Crystal & Space group & System & Functional & Remark & Result & experimental value \\
\hline
cubic PbZrO3 & Pm-3m & at 4 GPa & PBE & - & volume 14.3 Å³ per atom & PbZrO3 (Pbam) at ambient pressure: volume 14.25 Å³/atom (300 K, diffraction) \\
hexagonal BaVSe3 & P63/mmc & +1% biaxial strain in the (0001) plane & PBE & doubtful: the k-mesh, or the interpolation on it, may be too coarse & net moment 0.16 μB per atom & - \\
CaMgTi2O6 & Imm2 & - & rigid-ion Morse (force field) & - & shear modulus (Hill average) 96.29 GPa; Young's modulus (Hill average) 246.3 GPa; Poisson's ratio (Hill average) 0.279; longitudinal speed of sound in a polycrystal 8.949 km/s; transverse speed of sound in a polycrystal 4.953 km/s; elastic Debye temperature 742.4 K & - \\
GaAlNAs & P3m1 & +1.6% biaxial strain in the (0001) plane, other dimensions held & PET-MAD-S 1.6 (machine-learned potential) & - & energy relative to the unstrained cell 5.623 meV/atom; mean in-plane stress, positive in tension 3.378 GPa & - \\
Sr2RuTaO6 & P4/mmm & +1.5% uniaxial strain along [110] & PBEsol & - & mean transverse strain -0.469 % & - \\
BaSrTi2O6 & P4/mmm & - & HSEsol & - & computed band gap 3.11 eV & Ba0.5Sr0.5TiO3 (alloy, Pm-3m): optical gap 3.96 eV (film) \\
FeB-type TiSi & Pnma & +0.5% uniaxial strain along [010] & PET-OMat-S (machine-learned potential) & - & energy relative to the unstrained cell 0.203 meV/atom; uniaxial stress, positive in tension 0.923 GPa & - \\
SrZn2CO & P3m1 & - & PBEsol & - & density of states within about 0.2 eV of the Fermi level 0.125 states/eV per atom & - \\
2H-SiC & - & - & PW91 & - & energy relative to the P3m1 structure 4.03 meV/atom & - \\
TaSiC2 & P3m1 & - & PBE & - & volume 12.5 Å³ per atom & - \\
KScTi2O6 & Amm2 & - & LDA & - & energy of formation -3.26 eV per atom & - \\
ScBiTa2O4S4 & - & ultrathin sheet & PBEsol & doubtful & ionization potential 5.44 eV & - \\
BaGaBO3H2 & P63/m & - & PBEsol & - & hole mass (harmonic mean over directions) 1.814 m_e & - \\
TiSnS3Te & P3m1 & - & LDA & doubtful & density of states within about 0.2 eV of the Fermi level 0.204 states/eV per atom & - \\
CoAlO3 & R-3 & - & MS2 & - & mean electron mass 1.88 electron masses & - \\
ilmenite-type MnNiO3 & R-3 & +1.5% uniaxial strain along [1-100] & PW91 & not the ground state & largest spin moment on one atom 2.909 μB & unstrained MnNiO3 (R-3): ordered moment 2.2 μB (for Mn, neutron diffraction) \\
NiPdGeSi & Pm & - & r²SCAN & - & density of states within about 0.2 eV of the Fermi level 0.257 states/eV per atom & - \\
Li3Fe3NbO8 & R-3m & +1.5% uniaxial strain along [0001] & PBE & - & net moment 0.93 μB per atom & - \\
NbW3Te8 & P-6m2 & - & LDA & doubtful & density of states within about 0.4 eV of the Fermi level 0.283 states/eV per atom & - \\
PtAuAg2Zn4 & Pmmm & - & PBE & - & density of states within about 0.2 eV of the Fermi level 0.282 states/eV per atom & - \\
ScVNb2O8 & C222 & on the lattice of ScAlNb2O8 & WC & - & net moment 0.15 μB per atom & - \\
In3AlP3As & P3m1 & -0.75% uniaxial strain along [0001] & r²SCAN & - & hole mass (harmonic mean over directions) 0.225 m_e; energy relative to the unstrained cell 0.580 meV/atom; uniaxial stress, positive in tension -0.971 GPa & - \\
IrPtSi2 & P21/m & - & PBEsol & - & volume 14.5 Å³ per atom & - \\
TaPt3 & Pmmn & -2% biaxial strain in the (001) plane & r²SCAN & - & longest distance from Pt to its first shell of neighbours 2.883 Å; strain normal to the (001) plane 1.966 % & - \\